Q: What does rev-vdW-DF2 give for rhombohedral SnPS₃ in R-3?
A: The volume is 24.0 Å³/atom.
As measured, SnPS3 (P21/c) has a volume of 22.66 Å³/atom (diffraction).

Task: estimate the PW91 result for orthorhombic HfGeSn₂O₈ in Immm.
Answer: volume 12.2 Å³/atom

Task: estimate the MACE-MPA-0 (machine-learned potential) result for rhombohedral ordered SnS₁.₂₅Te₀.₇₅ in R3m.
Answer: volume 27.9 Å³/atom

Q: What does PET-MAD-S 1.6 (machine-learned potential) give for trigonal ordered Mg₀.₂₅Zn₀.₇₅O in P3m1?
A: The volume is 11.8 Å³/atom.

Task: estimate the GGA-PBEsol result for orthorhombic rhodium ditelluride in Pnnm.
Answer: volume 23.7 Å³/atom
As measured, RhTe2 (Pa-3) has a volume of 22.27 Å³/atom (diffraction).

Task: estimate the PBE+D3(BJ) result for Hf2ZrSe3Te3 in Cm.
Answer: volume 26.7 Å³/atom

Q: What does rev-vdW-DF2 give for Ge2NCl in Pmn21?
A: The volume is 17.8 Å³/atom.

Q: What does GGA-PBE give for orthorhombic ordered RuP₀.₅As₀.₅ in Pmc2₁?
A: The volume is 14.7 Å³/atom.